Calculated properties

Y2ScInN [#123] by DFT (r2SCAN) → calculated energy gap 0.0 eV
MgZnSi2P4O16 [C2/m] by DFT (r2SCAN) → calculated energy gap 5.1 eV
Tl4SSe [#12], under biaxial strain of -2.4% in the (010) plane by rVV10 → calculated energy gap 0.0 eV
InGa3PSb3 [#156] by WC → calculated energy gap 0.0 eV
La6FeBi2 [#189] by optB86b-vdW+U+SOC → calculated energy gap 0.0 eV
Ba4Sr3MgGe4 [#6], under biaxial strain of +1.5% in the (001) plane by DFT (r2SCAN) → calculated energy gap 0.4 eV
beta-Li3PO4 [Pmn21], -3% uniaxial strain along [100] by hybrid DFT (HSE06) → calculated energy gap 7.9 eV [experiment: unstrained Li3PO4 (Pnma): optical gap = 8.37 eV (single crystal, 78 K, optical absorption edge at K = 100 cm-1)]
LaZrNO2 [#51] by DFT-PBEsol → calculated energy gap 1.3 eV [experiment: LaZrNO2 (Pnma): band gap = 2.8 eV]